First-principles data

Crystal	Space group	System	Theory	Volume per atom [Å^3/atom]	expt.
tetragonal caesium superoxide	-	at 4 GPa	DFT (PBEsol)	19.6	CsO2 (I4/mmm) at ambient pressure: volume 24.55 Å³/atom (diffraction)
AgNdO2	I41/amd	-	DFT (PBE)	16.0	-
zinc blende tin monocarbide	F-43m, No. 216	-	SCAN	16.0	-
Mg6CdZnSe8	Cmmm	-1% biaxial strain in the (100) plane	CHGNet 0.3.0 (machine-learned potential)	20.8	-
ScAl3O6	R3, No. 146	-	DFT (PBEsol)	9.2	-
Li3Sb	Fm-3m	-1.2% biaxial strain in the (111) plane	MACE-MPA-0 (machine-learned potential)	17.2	unstrained Li3Sb (Fm-3m): volume 17.75 Å³/atom (diffraction)
KNdV3O8	R-3	-	PBE+U	14.3	-
Si7Ge	Cm, No. 8	-	GFN1-xTB (tight binding)	22.3	-
Co2CuNi	Cmmm, No. 65	-	MACE-MPA-0 (machine-learned potential)	11.2	-
L1₁-ordered PtCu	-	at 9 GPa	DFT (PBEsol)	12.9	-
scandium(III) oxide	R3m, No. 160	+1.2% uniaxial strain along [11-20]	DFT (PBEsol)	12.1	unstrained Sc2O3 (Ia-3): volume 11.92 Å³/atom (diffraction)
WMoSe4	P-6m2, No. 187	+2% biaxial strain in the (0001) plane	rev-vdW-DF2	21.2	-
YPb3	Pm-3m, No. 221	-	DFT (PBE)	29.3	volume 27.89 Å³/atom (diffraction)
1T-TiSe2	P-3m1	at 2 GPa	vdW-DF-C09	20.2	TiSe2 (P-3m1) at ambient pressure: volume 21.60 Å³/atom (diffraction)
Mg3ZnO4	C2/m	C2/m order with 42% unlike pairs	MACE-MPA-0 (machine-learned potential)	9.8	-
Ni3Al4	C2/m, No. 12	-	DFT (PBEsol)	14.0	-